Al3NiPtCo (Amm2, #38) | DFT (LDA) (remark: doubtful: it includes the strain energy of another functional's geometry) | formation energy -0.72 eV per atom
Zr6C5N (P-3m1, #164) | DFT-PBEsol | formation energy -1.13 eV per atom
TaVSe5 (Cmmm) | DFT-PBE | formation energy -0.19 eV per atom
TiPbI6 (R3, #146) | vdW-DF2 | formation energy -1.28 eV per atom
HfTiO4 (P-4m2) | DFT-r2SCAN (remark: doubtful: it includes the strain energy of another functional's geometry) | formation energy -3.50 eV per atom; vs expt.: HfTiO4 (orthorhombic alpha-PbO2 type, disordered, Pbcn): formation enthalpy = -2034 kJ/mol (powder, 298 K, oxide-melt solution calorimetry with tabulated oxide enthalpies)
CuNi3 (P-6m2, #187) | DFT-PBE (remark: doubtful: it includes the strain energy of another functional's geometry) | formation energy 0.05 eV per atom
TaSbO5 (I4mm, #107) | DFT-PBEsol | formation energy -1.91 eV per atom
ZrSc2BaO6 (R32, #155) | SevenNet-l3i5 (machine-learned potential) | formation energy -3.15 eV per atom
ordered Mg0.25Cd0.75O (Cm, #8) | SevenNet-l3i5 (machine-learned potential) | formation energy -1.39 eV per atom
WTa2N3 (P-62m, #189) | revPBE | formation energy -0.91 eV per atom
Cs2PdAuF6 (Fm-3m) | PET-MAD-S 1.6 (machine-learned potential) | formation energy -2.01 eV per atom
ordered Ga0.5Sc0.5N (P4/mmm, #123) | rev-vdW-DF2 | formation energy -1.10 eV per atom
ordered Sc0.75Al0.25N (Pm-3m, #221) | DFT (LDA) | formation energy -2.03 eV per atom
BaIn2SnO6 (P4/mmm) | DFT-PBEsol | formation energy -1.37 eV per atom
Ru2SrBaO6 (Fm-3m, #225) | SevenNet-0 (machine-learned potential) | formation energy -1.76 eV per atom
CuIn (P4/mmm), started as P4/mmm | DFT-r2SCAN | formation energy 0.13 eV per atom
Al6AgCo3Ir2 (P-3m1, #164) | PET-OMat-S (machine-learned potential) | formation energy -0.58 eV per atom
PtNi4 (R-3m) | DFT-PBE | formation energy 0.03 eV per atom
GaAl3P2As2 (R3m) | rSCAN | formation energy -0.65 eV per atom
HfSiC2 (Pmm2) | PET-OMAD-S (machine-learned potential) (remark: doubtful: it includes the strain energy of another functional's geometry) | formation energy 0.42 eV per atom
hafnium silicate (HfSiO4) (P6_3mc, #186) | DFT-PBE | formation energy -3.09 eV per atom; vs expt.: HfSiO4 (I41/amd): formation enthalpy = -2050 kJ/mol (powder, 298 K, drop solution calorimetry)
CuCrAs (P-62m, #189) | AM05 (remark: not the ground state; doubtful: it includes the strain energy of another functional's geometry) | formation energy 0.14 eV per atom
AlScYN3 (C2/m, #12) | PET-MAD-S 1.6 (machine-learned potential) | formation energy -1.70 eV per atom
Re2Mo2S7Se (P3m1, #156) | PBE+D3(BJ) | formation energy -0.68 eV per atom
PbSi2C2Sn (P3m1, #156) | DFT-PBE (remark: doubtful: it includes the strain energy of another functional's geometry) | formation energy 0.57 eV per atom
Pd3CoSi8 (Cmmm, #65) | PET-OMat-S (machine-learned potential) | formation energy -0.27 eV per atom
Fe2BiScO6 (R3, #146) | DFT-PBEsol | formation energy -1.81 eV per atom
pyrite-type osmium disulfide | DFT-PBE (remark: doubtful: it includes the strain energy of another functional's geometry) | formation energy -0.38 eV per atom; vs expt.: formation enthalpy = -146.9 kJ/mol (298 K)
Sr2TiZrO6 (P4/mmm) | SevenNet-l3i5 (machine-learned potential) | formation energy -3.15 eV per atom
ordered MgS0.6Se0.4 (I-4m2, #119) | DFT-PBEsol | formation energy -1.33 eV per atom
ordered WGe0.5Si1.5 (Pm, #6) | RPBE (remark: doubtful: it includes the strain energy of another functional's geometry) | formation energy -0.17 eV per atom
WTi3Si2Ta2 (Pm, #6) | revTPSS (remark: doubtful: it includes the strain energy of another functional's geometry) | formation energy -0.25 eV per atom